Within GGA-PBEsol, α-Ti<sub>3</sub>Au (space group Pm-3m, #221) is found to have a formation energy of -0.3 eV per atom. Within rVV10, C<sub>6</sub>H<sub>4</sub>N<sub>2</sub>O (space group P2<sub>1</sub>/c, #14) is found to have a calculated smallest direct gap of 2.409 eV. Zr<sub>2</sub>Ti<sub>3</sub>Ge<sub>4</sub> (space group P2<sub>1</sub>/c, #14) was studied in OFR2 (remark: doubtful: it includes the strain energy of another functional's geometry), where its formation energy equals -0.9 eV per atom. Within HSE06+D3, C<sub>18</sub>H<sub>10</sub>S<sub>4</sub> (space group P-1, #2) is found to have a calculated band gap of 1.7 eV. Within DFT-LDA, TiNbO<sub>4</sub> (space group I-4m2, #119) is found to have a magnetic moment of 0.1 μB per atom. Y<sub>4</sub>Co<sub>2</sub>Sn<sub>5</sub> (space group C2/m, #12) (+0.5% isotropic strain within the (010) plane) was studied in r2SCAN meta-GGA, where its calculated band gap equals 0.0 eV. ditantalum boride (Ta<sub>2</sub>B) (space group I4/mcm, #140) (uniaxial [100] strain of +3%) was studied in r2SCAN meta-GGA, where its volume equals 14 Å³ per atom. When unstrained Ta2B (I4/mcm) is measured, the volume is 13.56 Å³/atom (diffraction). C<sub>10</sub>Br<sub>8</sub>N<sub>2</sub> (space group P2<sub>1</sub>/c, #14) (under an applied pressure of 3 GPa) was studied in HSE06+D3(BJ), where its volume equals 17 Å³ per atom. Within rVV10, Mo<sub>2</sub>TaS<sub>6</sub> (space group C2/m, #12) is found to have a volume of 19 Å³ per atom. CsGdSeS (space group P2/m) was studied in LDA+U+SOC, where its largest spin moment on one atom equals 6.834 μB and its largest orbital moment on one atom, in size equals 0.013 μB. Rh<sub>2</sub>CuGe (space group Fm-3m, #225) was studied in SevenNet-0 (machine-learned potential), where its formation energy equals -0.4 eV per atom. krypton (Kr) (space group Fm-3m, #225) (+1% isotropic strain within the (111) plane) was studied in HSE06+D3, where its calculated band gap equals 8.6 eV. When unstrained Kr (solid, Fm-3m) is measured, the band gap is 11.6 eV (single crystal). Within GGA-PBEsol, HT-TiPtGe (space group Pnma, #62) (-1.5% isotropic strain within the (001) plane) is found to have a volume of 15 Å³ per atom. Within MS-B86bl, W3Mo4 (space group Fmm2) (at 4 GPa) is found to have a density of states within about 0.2 eV of the Fermi level of 0.551 states/eV per atom. LaNi<sub>4</sub>Al<sub>3</sub> (space group R-3m, #166) was studied in PET-OMat-S (machine-learned potential), where its lowest optical phonon at the zone centre (negative if imaginary) equals 89.82 cm⁻¹. SrLa<sub>2</sub>RuO<sub>6</sub> (space group R-3, #148) was studied in r2SCAN meta-GGA, where its largest spin moment on one atom equals 1.568 μB. PdN2F14 (space group I4/m) (+4.5% biaxial strain in the (001) plane) was studied in HSE06+D3, where its volume equals 13 Å³ per atom. Sc<sub>2</sub>InGaN<sub>4</sub> (space group Ima2, #46) was studied in r2SCAN meta-GGA, where its volume equals 14 Å³ per atom. ordered Al<sub>0.5</sub>Ga<sub>0.5</sub>N (space group P3m1, #156) (uniaxial [0001] strain of +1.2%) was studied in MACE-MPA-0+D3(BJ) (machine-learned potential), where its energy relative to the unstrained cell equals 1.741 meV/atom and its uniaxial stress, positive in tension equals 4.252 GPa. Within r2SCAN meta-GGA, Y<sub>2</sub>SeO<sub>6</sub> (space group I-42m, #121) (-3% (110) biaxial strain, out-of-plane dimension fixed) is found to have an electron effective mass of 0.75 electron masses. Within CAM-B3LYP, Hf<sub>2</sub>ZrTiO<sub>8</sub> (space group C2/m, #12) is found to have a calculated band gap of 7.3 eV. Within HSE06 hybrid DFT, Sr<sub>3</sub>Mg<sub>3</sub>In<sub>2</sub>Ga (space group P-62m, #189) (remark: without LO-TO splitting) is found to have a highest zone-center phonon of 184 cm⁻¹. Within GW (G₀W₀@HSE06), B<sub>4</sub>BiAsSb<sub>2</sub> (space group Amm2, #38) (+0.8% isotropic strain within the (001) plane) is found to have a calculated smallest direct gap of 1.065 eV and a median energy of the optical transitions of 5.304 eV. Within DFT-LDA, ferrous pyrophosphate (Fe<sub>2</sub>P<sub>2</sub>O<sub>7</sub>) (space group C2/m, #12) (uniaxial [010] strain of +0.5%) is found to have a largest spin moment on one atom of 3.591 μB, an energy relative to the unstrained cell of 0.082 meV/atom and a uniaxial stress, positive in tension of 0.437 GPa. Ta$_{4}$Li$_{3}$RbO$_{12}$ (space group Im$\bar{3}$) was studied in GGA-PBEsol, where its calculated smallest direct gap equals 2.979 eV. Within GGA-PBEsol, lanthanum scandate (LaScO<sub>3</sub>) (space group P3m1, #156) is found to have a formation energy of -3.4 eV per atom. Co7Ni5 (space group Pmm2) (+2% uniaxial strain along [001]) was studied in GGA-PBEsol, where its lattice constant a equals 2.427 Å, its lattice constant b equals 7.304 Å, its lattice constant c equals 7.077 Å, its density equals 9.346 g/cm³, its mean distance to the nearest neighbour equals 2.423 Å and its shortest distance from Ni to its first shell of neighbours equals 2.427 Å. Within mBEEF, TaNi<sub>6</sub>Ga (space group P4/mmm, #123) is found to have a density of states within about 0.2 eV of the Fermi level of 0.243 states/eV per atom. ordered HfBr<sub>2.5</sub>Cl<sub>0.5</sub> (space group Amm2, #38) was studied in PBEsol+SOC, where its density of states within about 0.2 eV of the Fermi level equals 0.456 states/eV per atom. Within r2SCAN meta-GGA, Mn<sub>2</sub>GeSe<sub>4</sub> (space group I-42m, #121) (remark: doubtful: it relaxed to a cell whose proportions differ from the given one's by over 8%) is found to have a magnetic moment of 0.0 μB per atom. Within PET-OMat-S (machine-learned potential), Fe<sub>3</sub>Ni<sub>5</sub> (space group R-3m, #166) (+1.6% (0001) biaxial strain, out-of-plane dimension fixed) is found to have an energy relative to the unstrained cell of 7.119 meV/atom and a mean in-plane stress, positive in tension of 6.134 GPa. Within r2SCAN meta-GGA, CaLa<sub>2</sub>Ag<sub>6</sub> (space group P6/mmm, #191) (uniaxial [11-20] strain of -1.6%) is found to have a lattice constant c of 3.749 Å, a density of 7.284 g/cm³, a mean distance to the nearest neighbour of 2.911 Å, a shortest distance from Ca to its first shell of neighbours of 3.270 Å, a longest distance from Ca to its first shell of neighbours of 3.749 Å and a mean transverse strain of 0.772 %.